Simulation summary

When IrCr$_3$Zr$_2$ (R$\bar{3}$m) is calculated with DFT-r2SCAN (remark: without LO-TO splitting), the highest-frequency Γ mode without LO–TO splitting is 320 cm-1.

When Hg$_2$Zn$_3$CdS$_5$Se (Cm) (biaxially strained by +1.2% in the (001) plane) is calculated with PET-MAD-S 1.6+D3(BJ) (machine-learned potential) (remark: without LO-TO splitting), the highest-frequency Γ mode without LO–TO splitting is 319 cm-1.

We ran DFT-r2SCAN on ZrMnO$_3$ (R$\bar{3}$) (remark: without LO-TO splitting) and found that its highest-frequency Γ mode without LO–TO splitting is 631 cm-1.

When AlNbO$_4$ (aluminum niobate) (F$\bar{4}$3m) (in the unit cell of GaNbO$_4$) is calculated with DFT-HSE06 (remark: without LO-TO splitting), the highest-frequency Γ mode without LO–TO splitting is 983 cm-1.

We ran DFT-PBEsol on YLaAg (Cmcm) (remark: without LO-TO splitting) and found that its highest-frequency Γ mode without LO–TO splitting is 153 cm-1.

When InSc$_4$YN$_6$ (P3m1) is calculated with PET-OMAD-S (machine-learned potential) (remark: without LO-TO splitting), the highest-frequency Γ mode without LO–TO splitting is 635 cm-1.

We ran MACE-MPA-0 (machine-learned potential) on Mn$_3$Nb$_2$Sc (P4/mmm) (2 GPa) (remark: without LO-TO splitting) and found that its highest-frequency Γ mode without LO–TO splitting is 238 cm-1.

When Rb2LuGaBr6 (R-3) is calculated with WC (remark: without LO-TO splitting), the highest-frequency Γ mode without LO–TO splitting is 174 cm-1.

When Sn$_2$SrS$_3$ (P$\bar{3}$m1) is calculated with DFT-PBEsol (remark: without LO-TO splitting), the highest-frequency Γ mode without LO–TO splitting is 249 cm-1.

Measurements on unstrained TaS2 (2H, P63/mmc) find a highest zone-centre phonon of 400 cm⁻¹ (Raman spectroscopy). We ran DFT (LDA) on TaS$_2$ (tantalum disulfide) (R$\bar{3}$m) (biaxially strained by -1.6% in the (0001) plane) (remark: without LO-TO splitting) and found that its highest-frequency Γ mode without LO–TO splitting is 390 cm-1.

We ran SevenNet-l3i5 (machine-learned potential) on Heusler SnPd$_2$Hf (Fm$\bar{3}$m) (biaxially strained by +0.8% in the (001) plane) (remark: without LO-TO splitting) and found that its highest-frequency Γ mode without LO–TO splitting is 149 cm-1.

When AuPt$_5$ (P4/mmm) (biaxially strained by -1.2% in the (001) plane) is calculated with EAM (force field) (remark: without LO-TO splitting), the highest-frequency Γ mode without LO–TO splitting is 147 cm-1.

When ZnPtZr (P$\bar{6}$2m) (in the unit cell of ZrPtAl) is calculated with DFT-HSE06 (remark: without LO-TO splitting), the highest-frequency Γ mode without LO–TO splitting is 207 cm-1.

Measurements on Ga2S3 (Cc) find a highest zone-centre phonon of 411 cm⁻¹ (powder, infrared spectroscopy). When Ga$_2$S$_3$ (gallium(III) sulfide) (R$\bar{3}$c) is calculated with DFT-r2SCAN (remark: without LO-TO splitting), the highest-frequency Γ mode without LO–TO splitting is 370 cm-1.

When InAl4Sb4As (R3m) is calculated with DFT-HSE06 (remark: without LO-TO splitting), the highest-frequency Γ mode without LO–TO splitting is 359 cm-1.

When AlGa$_5$N$_2$P$_4$ (P3m1) (in the unit cell of Ga$_5$AlN$_2$As$_4$) is calculated with PET-OMat-S (machine-learned potential) (remark: without LO-TO splitting), the highest-frequency Γ mode without LO–TO splitting is 538 cm-1.